Task: estimate the MACE-MPA-0 (machine-learned potential) result for rhombohedral NdHgPO [R$\bar{3}$m, #166].
Answer: G$_{Hill}$ 24.92 GPa, aggregate Young's modulus Y (VRH) 67.61 GPa, elastic constant C$_{11}$ 124.5 GPa, elastic constant C$_{12}$ 59.23 GPa, elastic constant C$_{13}$ 57.89 GPa and elastic constant C$_{33}$ 109.7 GPa

Q: What does SevenNet-l3i5 (machine-learned potential) give for tetragonal Y$_2$CoPtGa$_4$Al$_8$ [I4/mmm, #139]?
A: The elastic constant C$_{44}$ is 25.88 GPa, the VRH Poisson's ratio is 0.353, the aggregate compressional wave velocity V$_P$ is 4.952 km/s, the shear sound speed (polycrystalline) is 2.361 km/s and the elastic-constant Debye temperature T$_D$ is 300.9 K.

Task: estimate the r2SCAN result for orthorhombic MgZn$_5$SiO$_8$ [Immm, #71].
Answer: volume per atom 10 Å³ per atom

Task: estimate the rev-vdW-DF2 result for trigonal Sc$_2$CI$_2$ [P$\bar{3}$m1, #164].
Answer: volume per atom 23 Å³ per atom

Q: What does LDA give for rhombohedral CrAs$_2$Se$_6$ [R3, #146] (+1.6% biaxial strain in the (0001) plane) (remark: doubtful: the run may have ended in a false, metastable or unconverged electronic or spin state)?
A: The density of states within about 0.2 eV of the Fermi energy is 1.131 states/eV per atom and the maximum atom-resolved spin moment is 0.000 μ_B.

Task: estimate the MS0 result for Na2HI [P4/mmm].
Answer: direction-averaged hole mass m$_h$ (harmonic mean) 1.483 m_0 and median optical excitation energy 7.387 eV

Q: What does PBEsol give for cubic Sn$_4$AsP$_3$ [Pm$\bar{3}$m, #221]?
A: The volume per atom is 22 Å³ per atom.

Q: What does r2SCAN+D4 give for CO2 [P42/mnm] (at 2 GPa)?
A: The volume per atom is 12 Å³ per atom.
Experimentally, CO2 (Pa-3) at ambient pressure has a volume of 14.82 Å³/atom (150 K, diffraction).

Task: estimate the HSE06+D3 result for triclinic C$_6$H$_{10}$Cl$_4$N$_4$Pt [P$\bar{1}$, #2].
Answer: maximum first-shell bond length around platinum 2.302 angstrom

Task: estimate the HSE12s result for rhombohedral Hf$_2$Nb$_2$WC$_5$ [R3m, #160] (+1.6% biaxial strain in the (0001) plane).
Answer: volume per atom 12 Å³ per atom

Task: estimate the PBEsol result for cubic MnPdNi$_4$ [F$\bar{4}$3m, #216] (spins up-up-down-down).
Answer: density of states within about 0.4 eV of the Fermi energy 1.389 states/eV per atom, maximum atom-resolved spin moment 3.666 μ_B and ΔE vs. the calculation with initially parallel spins 21.67 meV per Mn atom

Task: estimate the r2SCAN result for Pt3Ge [Imma].
Answer: formation energy per atom -0.3 eV per atom

Task: estimate the N12-SX result for orthorhombic SbPOCl$_8$ [Pnma, #62] (at 0.5 GPa).
Answer: computed E$_{gap}$ 3.3 eV

Q: What does PBEsol+SOC give for trigonal TaNbSi$_3$C$_5$ [P3m1, #156] (+2% uniaxial strain along [1-100])?
A: The computed E$_{gap}$ is 0.0 eV.

Q: What does PET-MAD-S 1.6 (machine-learned potential) give for RhGeS [P21/c]?
A: The G$_{Hill}$ is 79.01 GPa, the aggregate Young's modulus Y (VRH) is 196.4 GPa, the VRH Poisson's ratio is 0.243, the aggregate compressional wave velocity V$_P$ is 5.798 km/s, the shear sound speed (polycrystalline) is 3.378 km/s and the elastic-constant Debye temperature T$_D$ is 437.4 K.

Q: What does r2SCAN give for tetragonal CaPt$_3$B [P4mm, #99]?
A: The volume per atom is 16 Å³ per atom.